{"compound": "Lu6O3N2", "space_group": "C2/m", "method": "r²SCAN", "cell volume per atom [A^3/atom]": 14.2}
{"compound": "Ir3Al3Si", "space_group": "R-3m", "method": "PET-OMat-S (machine-learned potential)", "cell volume per atom [A^3/atom]": 15.0}
{"compound": "NbMoN2", "space_group": "P-6m2", "method": "r2SCAN+D3(BJ)", "cell volume per atom [A^3/atom]": 10.4}
{"compound": "Ag2PdSn", "space_group": "P3m1", "method": "LDA", "cell volume per atom [A^3/atom]": 17.5}
{"compound": "Ru2Pd3Pt3", "space_group": "C222", "method": "PBEsol+SOC", "cell volume per atom [A^3/atom]": 14.4}
{"compound": "Pt2NiAgCo8", "space_group": "P2/m", "method": "PET-OMat-S (machine-learned potential)", "cell volume per atom [A^3/atom]": 12.4}
{"compound": "Ba4TeSI2", "space_group": "Cmmm", "method": "MACE-MPA-0 (machine-learned potential)", "cell volume per atom [A^3/atom]": 40.3}
{"compound": "Li3TaNb2Co3Al3", "space_group": "Imm2", "system": "Imm2 order with 100% unlike pairs", "method": "r²SCAN", "cell volume per atom [A^3/atom]": 12.9}
{"compound": "C14H16Cl2N2O6", "space_group": "P-1", "system": "+1.2% biaxial strain in the (100) plane", "method": "PET-MAD-S 1.6+D3(BJ) (machine-learned potential)", "cell volume per atom [A^3/atom]": 9.7, "measured": "unstrained C14H16Cl2N2O6 (P-1): volume = 9.91 Å³/atom (180 K, diffraction)"}
{"compound": "HfNi7", "space_group": "P-6m2", "method": "PBEsol", "cell volume per atom [A^3/atom]": 11.5}
{"compound": "Ga2AlAs3", "space_group": "Cmc2_1", "system": "Cmc21 order with 44% unlike pairs", "method": "r²SCAN", "cell volume per atom [A^3/atom]": 22.8}
{"compound": "Cs2SiH6", "space_group": "Fm-3m", "system": "-2% uniaxial strain along [001]", "method": "PBEsol", "cell volume per atom [A^3/atom]": 15.9}
{"compound": "Na2ScBiSe2S2", "space_group": "P2/m", "system": "+1.5% biaxial strain in the (001) plane", "method": "PBEsol", "cell volume per atom [A^3/atom]": 23.5}
{"compound": "TaMo8", "space_group": "I4/mmm", "method": "optPBE-vdW", "cell volume per atom [A^3/atom]": 16.2}
{"compound": "LaCdIn5", "space_group": "P4/mmm", "method": "r²SCAN", "cell volume per atom [A^3/atom]": 27.2}
{"compound": "SiBiS", "space_group": "C2/m", "method": "r2SCAN+rVV10", "cell volume per atom [A^3/atom]": 26.5}